DFT results

3C-SiC (F-43m), -3% biaxial strain in the (001) plane by GGA-PBE → volume per atom 10.1 A^3/atom; vs measured: unstrained SiC (F-43m): volume = 10.35 Å³/atom (diffraction)
YSc2AlN4 (Cccm) by GGA-PBE (remark: doubtful) → conduction-band effective mass 0.25 m₀
CdZrTa2O8 (Cm) by SevenNet-0+D3(BJ) (machine-learned potential) (remark: without LO-TO splitting) → top zone-centre optical mode 915 1/cm
SnSSe (#156) by r²SCAN+rVV10 → calculated direct band gap 1.012 eV
Y2TiAlO6 (yttrium titanium aluminum oxide) (#123) by optB88-vdW (remark: doubtful: it includes the strain energy of another functional's geometry) → formation energy -3.42 eV/atom
GaN (gallium nitride), -0.75% (0001) biaxial strain by PET-OMat-S+D3(BJ) (machine-learned potential) → E_strained − E_unstrained 1.700 meV/atom, avg. in-plane stress (+ = tension) -3.157 GPa
BaTi2HfO6 (barium titanium hafnium oxide) (#123) by GGA-PBE → volume per atom 12.1 A^3/atom
ordered PbS0.5Se0.5 (#123), under 1 GPa by SevenNet-0 (machine-learned potential) → volume per atom 28.0 A^3/atom
BaCaMg4As4 (P2/m), -2.4% biaxial strain in the (001) plane by PET-OMAD-S (machine-learned potential) → volume per atom 24.0 A^3/atom
Al-Ru compound Al2Ru (#140), under 9 GPa by PET-MAD-S 1.6 (machine-learned potential) → volume per atom 15.7 A^3/atom
ordered Ga0.5Al0.5Sb0.25As0.75 (#160), +4.5% (11-20) biaxial strain by GFN1-xTB (tight binding) → E_strained − E_unstrained 31.94 meV/atom, avg. in-plane stress (+ = tension) 4.621 GPa
HgZnS2 (P63mc) by vdW-DF2 → formation energy -0.59 eV/atom
vacancy-ordered double perovskite Rb2PtBr6 by GGA-PBEsol → Poisson's ratio from the Hill-averaged bulk and shear moduli 0.276, longitudinal wave velocity of the polycrystalline aggregate 2.138 km/s, vt (polycrystal) 1.189 km/s, Debye temperature derived from elastic moduli 125.4 K
LiGaSSe (#156) by LDA (VWN) → DOS near EF (about ±0.2 eV) 0.200 states/eV per atom
TlInAsI (#69) by LDA → calculated energy gap 0.00 eV
Li4CaCdSi2 (lithium calcium cadmium silicide) (#166) by GGA-PBE → mass density 2.836 g/cm^3, avg. NN distance rNN 2.714 Å, lattice parameter a 4.573 Å, cell parameter along the c axis 22.93 Å, avg. NN distance at the Si site (14 neighbors) 3.014 Å
CaBeO4 (calcium beryllium oxide) (#14) by MACE-MPA-0+D3(BJ) (machine-learned potential) → bulk modulus B 118 GPa
Ca-Bi compound CaBi3 (#221) by MACE-MPA-0 (machine-learned potential) → formation energy -0.40 eV/atom
Ga3PAsSb (#8) by GGA-PBEsol → lowest zone-center optical phonon frequency (negative if imaginary) 60.55 1/cm
InGaAsSb (Cm), +3% biaxial strain in the (010) plane by GGA-PBE → largest Sb–ligand distance in the first coordination shell 2.928 Å, out-of-plane strain ε⊥ for the (010) orientation -1.570 %
ordered PbSe0.75Te0.25 (#12) by PBEsol0 → calculated energy gap 1.30 eV
ScB2N3 (#193) by r²SCAN+rVV10 (remark: doubtful: it includes the strain energy of another functional's geometry) → formation energy -1.14 eV/atom
TaInPCl, 2D slab by MACE-MPA-0 (machine-learned potential) → lowest zone-center optical phonon frequency (negative if imaginary) 24.80 1/cm
ordered Hf0.5Ti0.5N (#5), +1.2% (001) biaxial strain by GGA-PBEsol → lattice parameter a 5.421 Å, lattice parameter b 9.389 Å, cell parameter along the c axis 5.313 Å, mass density 9.962 g/cm^3, avg. NN distance rNN 2.160 Å, minimum first-shell distance around Hf 2.183 Å
WReSe2Te2 (#187) by PBE+D3(BJ) → formation energy -0.15 eV/atom
In2PAs (P-4m2) by GFN1-xTB (tight binding) → volume per atom 27.3 A^3/atom
In8HfSiO16 (P-1), at 6 GPa by GGA-PBE (remark: doubtful) → directionally averaged hole effective mass (harmonic mean) 3.863 m₀
SiSSe (#156), using the GeSSe cell parameters by PET-OMat-S+D3(BJ) (machine-learned potential) (remark: without LO-TO splitting) → top zone-centre optical mode 481 1/cm
B3P2N, 2D slab by r²SCAN → electron affinity (EA) 3.34 eV
K2Ni3MnF12 (potassium nickel manganese fluoride) (#166) by r²SCAN → net magnetization 0.50 Bohr magnetons per atom
V2NbMo2C5 (vanadium niobium molybdenum carbide) (#139) by PET-MAD-S 1.6 (machine-learned potential) (remark: without LO-TO splitting) → top zone-centre optical mode 654 1/cm
cubic BaZrO3 (Pm-3m) by GGA-PBE → lowest zone-center optical phonon frequency (negative if imaginary) 86.40 1/cm, relative permittivity εr (electronic contribution, averaged over directions) 4.869, static refractive index n(0) averaged over directions 2.207, birefringence (ne − no) 0.000; vs measured: electronic permittivity = 4